Computed values

Within HSE, the (11-20) facet of ordered Hg0.25Zn0.75S (P3m1) (9.6 Å film) is found to have a calculated smallest direct gap of 2.649 eV.
A sheet of Cl2O2Pb2Sr (C2/m) (2 layers) was studied in HISS, where its calculated smallest direct gap equals 4.092 eV.
Within HSE, the (001) facet of magnesium yttrium fluoride MgY2F8 (C2/m) (8.6 Å film) is found to have a calculated smallest direct gap of 8.507 eV.
Within GGA-PBEsol, the cadmium mercury telluride Cd5HgTe6 (C2) is found to have a calculated smallest direct gap of 0.386 eV.
Within HSE, a (11-20) film of mercury zinc sulfide HgZn2S3 (about 8 Å thick (on the ordered crystal's own axes), with Te for the outermost S) is found to have a calculated smallest direct gap of 2.666 eV.
The (11-20) facet of Al4As4SeZn (R3m) (4.0 Å film) was studied in HSE, where its calculated smallest direct gap equals 2.733 eV.
Within HSE06+D3(BJ), a sheet of W2S3Te (Cm) (2 layers) is found to have a calculated smallest direct gap of 1.073 eV.
Within SG4, a sheet of Sb2SeTe2 (P2/m) (3 layers) is found to have a calculated smallest direct gap of 0.277 eV. In the lab, bulk Sb2SeTe2 (R-3m) shows a band gap of 0.34 eV (296 K, optical transmission).
Cs2SiH6 (Fm-3m) was studied in GGA-PBEsol, where its calculated smallest direct gap equals 2.750 eV.
The (010) facet of LiC2HO2 (P-1) (9.4 Å film) was studied in r²SCAN, where its calculated smallest direct gap equals 3.557 eV.
Within HSE, the strontium cadmium oxide Sr2CdO3 (P-3m1) is found to have a calculated smallest direct gap of 3.874 eV.
Within HSE, the (100) facet of cesium copper gold iodide Cs2CuAuI6 (I4/mmm) (12.1 Å film) is found to have a calculated smallest direct gap of 1.411 eV.
The (010) facet of Bi2ClS4Sc (C2/m) (5.9 Å film) was studied in HSE, where its calculated smallest direct gap equals 1.752 eV.
The (100) surface of Cs3VO2S2 (Imm2) (13.0 Å film) was studied in HSE, where its calculated smallest direct gap equals 3.314 eV.
Within HSEsol, the (110) surface of InAsO4 (I41/amd) (9.7 Å film) is found to have a calculated smallest direct gap of 3.556 eV.
The (010) surface of Ca2GeS4 (Fddd) (12.1 Å film) was studied in r²SCAN, where its calculated smallest direct gap equals 2.589 eV.